formula, symmetry, case, method, result, expt.
ZrTa5C6, P2/m, "(001) biaxial strain, ε = -2%", PBEsol, a 5.370 Å; lattice constant b 3.103 Å; unit-cell parameter c 7.867 Å; mass per unit volume 13.53 g/cm³; mean nearest-neighbour (NN) spacing 2.206 Å; shortest Ta nearest-neighbour distance 2.191 Å, -
AlInGa6P2As6, Cm, -, LDA, a 13.76 Å; lattice constant b 7.931 Å; unit-cell parameter c 7.947 Å; mass per unit volume 5.022 g/cm³; mean nearest-neighbour (NN) spacing 2.401 Å; conventional unit cell angle β 125.2 degrees, -
CrVO4-type PVO4, -, "(001) biaxial strain, ε = -0.75%", r2SCAN, a 5.186 Å; lattice constant b 7.731 Å; unit-cell parameter c 6.384 Å; mass per unit volume 3.787 g/cm³; mean nearest-neighbour (NN) spacing 1.597 Å; shortest O nearest-neighbour distance 1.516 Å, "PVO4 (Cmcm): a = 5.232, b = 7.774, c = 6.285 Å (diffraction, on the paper's own axes)"
kappa-Hf9W4S, -, "(0001) biaxial strain, ε = -1%", PBEsol, a 8.498 Å; unit-cell parameter c 8.571 Å; mass per unit volume 14.71 g/cm³; mean nearest-neighbour (NN) spacing 2.695 Å; shortest Hf nearest-neighbour distance 2.633 Å; longest center-to-vertex distance in the Hf coordination polyhedron 3.212 Å, -
CsCl-type ZrRu, -, -, PBEsol, a 3.232 Å; mass per unit volume 9.455 g/cm³; mean nearest-neighbour (NN) spacing 2.799 Å, a = 3.25 Å (CsCl type)
GeSiO4, C2, -, PBEsol, a 8.913 Å; lattice constant b 5.043 Å; unit-cell parameter c 8.423 Å; mass per unit volume 2.890 g/cm³; conventional unit cell angle β 90.95 degrees, -
orthorhombic YBa2Cu3O7, -, -, PBEsol, a 3.787 Å; lattice constant b 3.867 Å; unit-cell parameter c 11.50 Å; mass per unit volume 6.568 g/cm³; mean nearest-neighbour (NN) spacing 2.069 Å; shortest Y nearest-neighbour distance 2.365 Å, "a = 3.813, b = 3.881, c = 11.633 Å (diffraction, on the paper's own axes), density = 6.4 g/cm³ (single crystal)"
AgCrSSe, R3m, external pressure of 6 GPa, PBE, a 3.534 Å; unit-cell parameter c 20.55 Å; mass per unit volume 6.069 g/cm³; mean nearest-neighbour (NN) spacing 2.403 Å; shortest Se nearest-neighbour distance 2.514 Å; longest center-to-vertex distance in the Se coordination polyhedron 2.735 Å, -
MoSiC2, P3m1, -0.75% biaxial strain in the (0001) plane, r2SCAN, a 3.094 Å; unit-cell parameter c 11.04 Å; mass per unit volume 5.374 g/cm³; mean nearest-neighbour (NN) spacing 1.928 Å; shortest Mo nearest-neighbour distance 1.990 Å; longest center-to-vertex distance in the Mo coordination polyhedron 2.127 Å, -
MnFePtNi9, P3m1, "(0001) biaxial strain, ε = -2.4%", PBEsol, a 4.884 Å; unit-cell parameter c 6.220 Å; mass per unit volume 10.78 g/cm³; mean nearest-neighbour (NN) spacing 2.431 Å; shortest Ni nearest-neighbour distance 2.419 Å; longest center-to-vertex distance in the Ni coordination polyhedron 2.552 Å, -
PbSnS3, R3m, "(0001) biaxial strain, ε = +2.4%", rev-vdW-DF2, a 3.920 Å; unit-cell parameter c 27.71 Å; mass per unit volume 5.702 g/cm³; mean nearest-neighbour (NN) spacing 2.681 Å; shortest Sn nearest-neighbour distance 2.645 Å; longest center-to-vertex distance in the Sn coordination polyhedron 2.709 Å, "unstrained PbSnS3 (orthorhombic, Pnma): density = 5.96 g/cm³"
AuAg2Bi2, Cmce, "(100) biaxial strain, ε = -2.4%", r2SCAN, a 11.10 Å; lattice constant b 8.543 Å; unit-cell parameter c 4.848 Å; mass per unit volume 12.00 g/cm³; mean nearest-neighbour (NN) spacing 2.906 Å; shortest Ag nearest-neighbour distance 2.803 Å, -